Al₅B₂P₂Sb₅ in R3m; PET-MAD-S 1.6 (machine-learned potential) (remark: without LO-TO splitting); highest Γ-point phonon frequency 627 cm^-1
PtCl₃I in C2/m, +2.4% biaxial strain in the (001) plane; PET-MAD-S 1.6+D3(BJ) (machine-learned potential) (remark: without LO-TO splitting); highest Γ-point phonon frequency 328 cm^-1
YNi2Ge in R-3m; SevenNet-l3i5 (machine-learned potential) (remark: without LO-TO splitting); highest Γ-point phonon frequency 254 cm^-1
ScGeSbTe4 in R3m; rVV10 (remark: without LO-TO splitting); highest Γ-point phonon frequency 223 cm^-1
BaRh₂Sb₂ in I4/mmm; PET-OMat-S (machine-learned potential) (remark: without LO-TO splitting); highest Γ-point phonon frequency 208 cm^-1
black P in Cmce, -2.25% uniaxial strain along [100]; LDA (remark: without LO-TO splitting); highest Γ-point phonon frequency 472 cm^-1 [measured: unstrained P (orthorhombic A17 black phosphorus, Cmce): highest zone-centre phonon = 467 cm⁻¹ (Raman)]
AlYSn2 in I4/mmm, on the lattice of MgYSn2; PBEsol (remark: without LO-TO splitting); highest Γ-point phonon frequency 203 cm^-1
MgAs2O6 in P-31m; r2SCAN (remark: without LO-TO splitting); highest Γ-point phonon frequency 757 cm^-1
ordered AlP₀.₇₅As₀.₂₅ in R3m, at 6 GPa; PBEsol (remark: without LO-TO splitting); highest Γ-point phonon frequency 486 cm^-1
V₅Ni in Cmmm, at 1.5 GPa; PET-OMat-S (machine-learned potential) (remark: without LO-TO splitting); highest Γ-point phonon frequency 295 cm^-1
Sr₂SiO₄ (strontium orthosilicate) in I4/mmm; SevenNet-l3i5 (machine-learned potential) (remark: without LO-TO splitting); highest Γ-point phonon frequency 579 cm^-1
D03 Cu₃Al, -1.5% uniaxial strain along [111]; PET-OMat-S (machine-learned potential) (remark: without LO-TO splitting); highest Γ-point phonon frequency 306 cm^-1
AuAlF₆ in R3̄, on the lattice of CuAlF6; PBEsol (remark: doubtful: the cells may be in different spin or electronic states, so their differences needn't come from the stated change; without LO-TO splitting); highest Γ-point phonon frequency 599 cm^-1
YZrSn in P4/nmm; r2SCAN (remark: without LO-TO splitting); highest Γ-point phonon frequency 215 cm^-1
Pt2AgGa2 in P-3m1, on the lattice of Pt2ZnGa2; HSE06 (remark: without LO-TO splitting); highest Γ-point phonon frequency 224 cm^-1
ordered Pt₃In₀.₅Al₀.₅ in P4/mmm; HSE06 (remark: without LO-TO splitting); highest Γ-point phonon frequency 245 cm^-1